When ordered In₀.₂₅Ga₀.₅Al₀.₂₅As (P-4m2) is calculated with PBE+D4, the CBM effective mass is 0.03 mₑ.
When CaSnN₂ (R-3m) is calculated with r2SCAN, the CBM effective mass is 0.27 mₑ.
We ran PBE on CdGeP₂ (cadmium germanium diphosphide) (I-42d) (using the ZnGeP₂ cell parameters) and found that its CBM effective mass is 0.33 mₑ.
We ran PBEsol on stishovite (SiO2) (P42/mnm) and found that its CBM effective mass is 0.44 mₑ. As measured, SiO2 (amorphous) has an electron mass of 0.5 m_e (film, tunnelling effective mass, thermally grown thin oxide, Fowler-Nordheim tunnelling).
When 2H-SiC (P63mc) is calculated with PBE, the CBM effective mass is 0.36 mₑ. Experimentally, SiC (α, wurtzite, P63mc) has an electron mass of 0.6 m_e.
We ran PBE+D3 on PbFCl-type BaFCl and found that its CBM effective mass is 0.54 mₑ.
We ran LDA on K₂PdBr₄ (potassium tetrabromopalladate) (P4/mmm) (+2% strain applied along the [001] axis) and found that its CBM effective mass is 0.63 mₑ.
We ran PBEsol on antifluorite disodium selenide (Fm-3m) (under 2 GPa) and found that its CBM effective mass is 0.23 mₑ.
When anatase (titania) (under 2.5 GPa) is calculated with PBE, the CBM effective mass is 0.60 mₑ. As measured, TiO2 (anatase, I41/amd) at ambient pressure has an electron mass of 1 m_e (approximate).
We ran PBEsol+D3(BJ) on AlB2N3 (I-4m2) (+1% biaxial strain in the (100) plane) and found that its CBM effective mass is 0.43 mₑ.
We ran PBEsol on In2GaP3 (I-4m2) (on the lattice of In2AlP3) and found that its CBM effective mass is 0.07 mₑ.
We ran PBE+D4 on cubic boron monoarsenide (ε_biax = +1.5% in the (001) plane) and found that its CBM effective mass is 0.30 mₑ.
We ran LDA on RbN₃ (rubidium azide) (P4/mmm) and found that its CBM effective mass is 0.61 mₑ.
When InAl₂PAs₂ (I-4m2) (ε_biax = -0.75% in the (001) plane) is calculated with LDA, the CBM effective mass is 0.12 mₑ.
We ran PBE+D3(BJ) on berndtite (tin(IV) sulfide) (P-3m1) (ε_biax = -1% in the (0001) plane) and found that its CBM effective mass is 0.38 mₑ.
When rorisite (CaFCl) is calculated with PBE+D3, the CBM effective mass is 0.64 mₑ.
We ran LDA on TiSi₃C₄ (P-4m2) (ε_biax = +2% in the (001) plane) and found that its CBM effective mass is 0.39 mₑ.
When half-Heusler titanium cobalt antimonide is calculated with PBEsol, the CBM effective mass is 2.03 mₑ.
When AgNCO (R3m) is calculated with GLLB-SC, the CBM effective mass is 0.72 mₑ.
We ran LDA on defect chalcopyrite cadmium gallium sulfide (under 1.5 GPa) and found that its CBM effective mass is 0.21 mₑ. Experiment gives CdGa2S4 (I-4) at ambient pressure an electron mass of 0.21 m_e (single crystal, along c, 10 K, analysis of measured exciton spectra).
When cubic trisodium antimonide is calculated with PBEsol, the CBM effective mass is 0.05 mₑ.
We ran mBJ on fluorite cerium(IV) oxide (ε_biax = +2.25% in the (001) plane, all other strains zero) (remark: doubtful) and found that its CBM effective mass is 4.67 mₑ.
We ran PW91 on zinc-blende beryllium telluride (+2% strain applied along the [111] axis) and found that its CBM effective mass is 0.38 mₑ.
We ran LDA on cubic zinc(II) sulfide (-1.5% strain applied along the [001] axis) and found that its CBM effective mass is 0.17 mₑ. As measured, unstrained ZnS (cubic, F-43m) has an electron mass of 0.34 m_e.